Formula	Symmetry	System	Functional	Remark	Result	lab value
Cd2SnGeAs4 (100)	I-42m	film thickness 14.7 Å	r²SCAN	-	average nearest-neighbour interatomic distance 2.536 Å; slab thickness between the outermost nuclei 14.90 Å; minimum atomic pair distance r_min 2.457 Å	-
alpha-Rb2Te	-	-	r²SCAN	-	atomic volume 47 Å^3/atom	-
Nb3Mo2Ru (010)	Cmmm	film thickness 13.5 Å	r²SCAN	-	electron work function 4.3 eV	-
LaI3	Cmcm	-	rVV10	-	ΔE_f -1.9 eV atom⁻¹	formation enthalpy = -160 kcal/mol, or -1.73 eV/atom (298 K)
Mg2Er	P63/mmc	-	r²SCAN	-	mean density of states in a window of roughly ±0.4 eV centred on E_F 1.838 states/eV per atom; spin polarisation in the vicinity of the Fermi level -53.31 %; largest atomic spin magnetic moment 2.720 μB	ordered moment = 7.6 μB (for Er, 3.7 K, neutron powder diffraction)
FeCo3Pt4Ni6	Pm	-	MACE-MPA-0 (machine-learned potential)	-	bulk elastic modulus 209 GPa	-
Cs4Cu2SbBi	Amm2	Zn-for-Cu substitution (Zn_Cu), site fraction 1/8	r²SCAN	-	cell length a 7.048 Å; b-axis length 11.87 Å; cell parameter along the c axis 8.004 Å; avg. dopant–NN distance (2 neighbors) 2.539 Å; volumetric strain based on volume per atom 0.646 %	-
Zr5Si3	Fmmm	Hf-for-Zr substitution (Hf_Zr) (14-fold site), site fraction 1/20	GGA-PBEsol	-	substitution energy E_sub 0.1 eV	-
Pd2AuBi (110)	Fm-3m	film thickness 7.0 Å	GGA-PBEsol	-	surface energy 0.9 J/m^2	-
Y2Mn3FeGe4	C222	-	SevenNet-0 (machine-learned potential)	-	Hill shear modulus 28.41 GPa; isotropic Young's modulus in the Voigt–Reuss–Hill (VRH) scheme 77.64 GPa; highest zone-center phonon frequency of the computed cell 270.9 cm^-1; mixing enthalpy with respect to I4/mmm YMn2Ge2 and I4/mmm YFe2Ge2 4.936 meV atom⁻¹; ν (Hill average) 0.366; speed of sound (longitudinal, polycrystalline) 4.450 km/s	-
InSbSe2 (10-10)	R-3m	film thickness 9.6 Å	HSE12s	-	IP 4.5 eV	-
LuB2C	Pbam	Ge-for-C substitution (Ge_C), site fraction 1/8	HSE06	-	mean density of states in a window of roughly ±0.4 eV centred on E_F 0.149 states/eV per atom	-
Zr3AgZn2	P4/mmm	neutral Zn vacancy (V_Zn), supercell of 24 atoms	HSE06	-	mean density of states in a window of roughly ±0.4 eV centred on E_F 0.631 states/eV per atom	-
La5Ga2 (100)	Ibam	film thickness 7.9 Å	HSE06	-	mean density of states in a window of roughly ±0.2 eV centred on E_F 1.186 states/eV per atom	-
zeta-Cu10Sn3	P63/m	Au-for-Cu substitution (Au_Cu) (site 1 of 4), site fraction 1/20	WC	-	mean density of states in a window of roughly ±0.4 eV centred on E_F 0.228 states/eV per atom	-
MoPt2Se4STe	P1	-	LDA	doubtful: the gap is so narrow that the bands may be crossed or inverted	calculated bandgap 0.1 eV	-